Q: What does r2SCAN+U give for V7SiO20 (P-1)?
A: The largest atomic moment is 0.37 μB, the magnetisation is 0.00 T and the lead of parallel spins over the best other order is -10 meV per magnetic atom.

Task: estimate the BEEF-vdW result for pure-silica zeolite RHO (silicon dioxide).
Answer: volume 23.4 Å³ per atom
In experiments on SiO2 (P3221), the volume is 12.55 Å³/atom (diffraction).

Q: What does derived from HSE06, and from the study of doping limits (r2SCAN, against HSE06's band edges) give for MgGa3GeP5 (I-42d)?
A: The span between the two doping limits is 0.36 eV.

Q: What does DFT-HSE06 give for Ca2C3 (C2/m)?
A: The calculated least direct gap is 2.00 eV.